Simulation summary

At the r2SCAN+SOC level, BaIn₂ in Imma shows a theoretical band gap of 0.00 eV.

Experiment gives AlSb (sphalerite, F-43m) a band gap of 1.58 eV (300 K, indirect). According to AM05, AlSb in P6₃/mmc has a theoretical band gap of 0.00 eV.

At the HSE06 level, YP5 in P21/m shows a theoretical band gap of 0.69 eV.

At the HISS level, Sn₂CdO₂Cl₂ in C2/m (in the unit cell of Sn₂ZnO₂Cl₂) shows a theoretical band gap of 3.25 eV.

At the WC level, Al₃As₂Bi in P3m1 shows a theoretical band gap of 0.00 eV.

At the PBE0-1/3 level, ordered In₀.₂₅Ga₀.₇₅Te₀.₅S₀.₅ in P3m1 (1.5 GPa) shows a theoretical band gap of 1.85 eV.

According to SG4, Ag₂HgGeSe₂Te₂ in Fmm2 (uniaxial strain ∥ [100]: +1.5%) has a theoretical band gap of 0.00 eV.

At the r2SCAN level, LuSc₄ in I4/mmm shows a theoretical band gap of 0.00 eV.

According to optB88-vdW, Rb₂PbZnF₆ in Fm3̄m has a theoretical band gap of 4.07 eV.

At the HSE06 level, Cu3PtGa4 in P4/mmm (on the lattice of Ir3PtGa4) shows a theoretical band gap of 0.00 eV.

At the r2SCAN level, Mg2Zn2S3Te in Amm2 shows a theoretical band gap of 1.57 eV.

According to HSE06, Al₄RhNi in I4/mmm (in the unit cell of Mg₄RhNi) has a theoretical band gap of 0.00 eV.

According to HSE12s+SOC, TiZn₂Ga in P4/mmm has a theoretical band gap of 0.00 eV.

At the HSE06 level, MoGaO₄ in I4₁md shows a theoretical band gap of 1.98 eV.

According to HSE06, BaLaScHfO6 in R3 has a theoretical band gap of 5.84 eV.

At the DD-RSH-CAM level, ScSI in R-3m shows a theoretical band gap of 3.09 eV.

At the DD-PBE0 level, ordered Sr₀.₅Ca₀.₅Te in P4/mmm shows a theoretical band gap of 2.52 eV.

At the HSE06 level, CdGaSbSe in R3m shows a theoretical band gap of 1.00 eV.

According to LDA, HfNb₂Ni₆Ga₃ in Immm has a theoretical band gap of 0.00 eV.

At the r2SCAN level, Cd2Sn2P3Sb in C2 (+1.5% biaxial strain in the (010) plane) shows a theoretical band gap of 0.37 eV.

According to HISS+SOC, PbLa₂SnO₆ in R3 has a theoretical band gap of 4.00 eV.

At the mBEEF level, In₃N₂P in P3m1 (+3% axial strain along [112̄0] at fixed cross-section) shows a theoretical band gap of 0.00 eV.

At the LC-ωPBE level, Ga₂BP₃ in Cmc2₁ (uniaxial strain ∥ [010]: +0.75%) shows a theoretical band gap of 6.14 eV.

At the HSE06 level, FrAlS₂ in C2/c (in the unit cell of FrGaS₂) shows a theoretical band gap of 4.12 eV.

At the r2SCAN+rVV10 level, ordered Mg₁.₅Zn₀.₅GeO₃ in Pm shows a theoretical band gap of 2.44 eV.

According to HSE06, Zr3GeO8 in Pmmm has a theoretical band gap of 3.05 eV.

At the SOGGA11 level, SnPb₃SSe₃ in Pmm2 shows a theoretical band gap of 0.00 eV.

At the HSE12s level, Pd2AuIn3 in P-3m1 shows a theoretical band gap of 0.00 eV.

According to DSH, CdSn2Br6 in C2/m has a theoretical band gap of 3.91 eV.

Measurements on Al2O3 (R-3c) find a band gap of 9.0 eV. At the r2SCAN+D3(BJ) level, Al₂O₃ in P6₃/mmc shows a theoretical band gap of 5.31 eV.

According to PBEsol+U, Cu₂CoCrO₄ in C2/m ((001) plane strained biaxially by +2.4%) (remark: doubtful: the run may have ended in a false, metastable or unconverged electronic or spin state) has a theoretical band gap of 0.00 eV.

According to r2SCAN, TaAlIr3 in Cmcm has a theoretical band gap of 0.00 eV.